Simulation summary

| Compound | Space group | System | Method | Remark | Result | experiment |
|---|---|---|---|---|---|---|
| Ba2ZrTiO6 | Pmm2 | - | MACE-MPA-0 (machine-learned potential) | - | volume 14.5 Å³/atom | - |
| Ni3Mn2La | P6/mmm | - | PBEsol | - | net moment 1.24 μB/atom | - |
| ordered MgS0.8Te0.2 | I4/m | - | PBEsol | - | calculated smallest direct gap 2.165 eV | - |
| PbGe7 | Pmm2 | - | GFN1-xTB (tight binding) | without LO-TO splitting | top optical phonon 224 cm-1 | - |
| InGaSb2N4 | Pm | - | SCAN | - | volume 16.6 Å³/atom | - |
| TiSnSi2O8 | Immm | - | rigid-ion Morse (force field) | without LO-TO splitting | top optical phonon 988 cm-1 | - |
| InAl5P6 | P31m | - | PET-OMAD-S (machine-learned potential) | - | bulk modulus 79 GPa | - |
| beta-SiC | - | biaxial ε_∥ = +1%, (001) plane | GFN1-xTB (tight binding) | - | energy relative to the unstrained cell 2.431 meV/atom; mean in-plane stress, positive in tension 3.415 GPa | - |
| Pd2Au | Immm | +2.25% shear strain between [100] and [010] | PET-MAD-S 1.6 (machine-learned potential) | - | lowest optical phonon at the zone centre (negative if imaginary) 102.7 cm⁻¹ | - |
| Ga4Co5Mn4Ho | I4/mcm | - | PBE | - | volume 13.7 Å³/atom | - |
| AgIrMoTi | Pmm2 | - | LDA | - | calculated band gap 0.00 eV | - |
| hcp Re | P6_3/mmc | biaxial ε_∥ = -0.75%, (0001) plane | EAM (force field) | - | volume 14.6 Å³/atom | unstrained Re (P63/mmc): volume = 14.71 Å³/atom (diffraction) |